Computed values

ScAlN2 [P3m1] by RPBE (remark: doubtful: it includes the strain energy of another functional's geometry) → formation energy -1.32 eV per atom
As2Sb2SeTe5 [Pm] by PBE+D3 (remark: doubtful: it includes the strain energy of another functional's geometry) → formation energy -0.06 eV per atom
W2V2S5Te3 [Cm] by LDA (remark: doubtful: it includes the strain energy of another functional's geometry) → formation energy -0.69 eV per atom
cubic BeFeCoSi [F-43m, #216] by LDA (remark: doubtful: it includes the strain energy of another functional's geometry) → formation energy -0.66 eV per atom
matlockite PbFCl by PBE+SOC → formation energy -1.70 eV per atom [experiment: formation enthalpy = -534.7 kJ/mol (298 K)]
berlinite aluminum phosphate [P3121, #152] by r2SCAN (remark: doubtful: it includes the strain energy of another functional's geometry) → formation energy -2.92 eV per atom [experiment: formation enthalpy = -1734 kJ/mol, or -2.995 eV/atom (298.15 K, HF solution calorimetry of Juza et al.)]
monoclinic Bi4TeS3Se2 [P2/m, #10] by PBE+D3(BJ) → formation energy -0.37 eV per atom
hexagonal Al3Si [P63/mmc, #194] by PBE+D3(BJ) → formation energy 0.10 eV per atom
Ag2P2Te5S [C2] by PBE → formation energy 0.05 eV per atom
monoclinic Zr3Si3N8 [Pm, #6] by LDA → formation energy -1.46 eV per atom
monoclinic Fe2Co5 [C2/m, #12] by MACE-MPA-0 (machine-learned potential) → formation energy 0.03 eV per atom
monoclinic ordered Hf0.5Zr0.5O2 [P21/m, #11] by PBEsol → formation energy -3.59 eV per atom